DFT results

S2 Sb2 Se1 in R-3m, No. 166, biaxially strained by -1.5% in the (0001) plane | HSE06+D3 | a-axis length: 3.849 Å | cell parameter along the c axis: 29.13 Å | calculated density: 5.154 g/cm^3 | mean NN distance: 2.698 Å | minimum first-shell distance around Se: 2.944 Å | d_max from Se to its first coordination shell: 2.944 Å
cubic hafnium vanadate in Pa-3, No. 205 | DFT-r2SCAN | a-axis length: 8.873 Å | calculated density: 3.731 g/cm^3 | mean NN distance: 1.730 Å [measured: a = 8.753 Å (diffraction)]